First-principles data

| crystal | symmetry | case | method | volume [Å³/atom] | measured |
|---|---|---|---|---|---|
| ZnNaSb | P4/nmm | - | PET-OMAD-S (machine-learned potential) | 23.8 | volume = 24.61 Å³/atom (diffraction) |
| Pb8S7Se | P2/m | +1.5% biaxial strain parallel to (001) | DFT-PBEsol | 26.4 | - |
| rock-salt CsCl | Fm-3m | - | DFT (LDA) | 38.0 | volume = 43.24 Å³/atom (diffraction) |
| PtSeTe | P3m1 | - | PBE+D3(BJ) | 21.7 | - |
| AlLuO3 | I4/mcm | - | MACE-MPA-0 (machine-learned potential) | 9.9 | - |
| AlInMgO4 | R3m | - | SevenNet-0 (machine-learned potential) | 11.5 | - |
| AlCsSTe | Pmm2 | - | DFT-PBE | 36.5 | - |
| FeNbO4 | Cmmm | - | PET-OMat-S (machine-learned potential) | 11.6 | FeNbO4 (P2/c): volume = 10.82 Å³/atom (diffraction) |